Calculated properties

La₃CuGeSe₇ [P6₃, no. 173] by HSEsol -> net moment 0.00 μB per atom
LiRuSn₄ [I4/mcm, no. 140] by r2SCAN+rVV10 -> volume 20.4 Å³ per atom [observed: volume = 20.43 Å³/atom (diffraction)]
ZnSn(BO₃)₂ [R-3, no. 148] by r2SCAN+rVV10 -> energy of formation -2.25 eV per atom
H-type La₂Si₂O₇ by HSE06 -> calculated band gap 6.84 eV
WMo2 [Fmmm], (001) surface by RPBE (remark: on (001), with the saddle 0.47 eV below the gas) -> barrier to splitting gaseous CO in RPBE 0.00 eV
(221)-oriented CaCoPt₂Si₂ surface [Cmmm, no. 65] by r2SCAN (remark: on (221), with the saddle 0.59 eV below the gas) -> barrier to splitting gaseous H2S in r2SCAN 0.00 eV
Ca₂Ga₃Ge [P3m1, no. 156] by r2SCAN+rVV10 -> energy of formation -0.60 eV per atom
Zr₃₂SiTe₃₁ [Cm, no. 8] by r2SCAN -> energy of formation -0.99 eV per atom
(01-12)-oriented ilmenite-type MnSnO₃ surface [R-3, no. 148], on: anion by r2SCAN+U -> adsorption energy of H on an anion -0.59 eV
ordered In₀.₂₅Al₀.₇₅As [P-43m, no. 215] by DD-r2SCANH with spin-orbit coupling -> excess of the least direct gap over the band gap by DD-r2SCANH 0.02 eV
Na3CoO3 [P-1] by r2SCAN+U -> net moment 0.00 μB per atom
Sn₂₃Ge₈RuTe₃₂ [Cm, no. 8] by r2SCAN+rVV10 -> density 6.35 g/cm³, energy above competing phases 57 meV/atom, cohesive energy 3.29 eV/atom, states at Fermi level 0.01 per eV per atom
(001)-oriented Th₃Pd₂Si₄ surface [C2/m, no. 12] by r2SCAN -> surface energy 1.42 J/m²
(001)-oriented RbAgSe₄ surface [P2₁2₁2₁, no. 19] by r2SCAN+rVV10 -> surface energy 0.24 J/m²
(111)-oriented Fe₃Ni surface [Cmmm, no. 65] by r2SCAN -> surface energy 2.55 J/m²
Hf₂SnN MAX phase by PBEsol -> calculated band gap 0.00 eV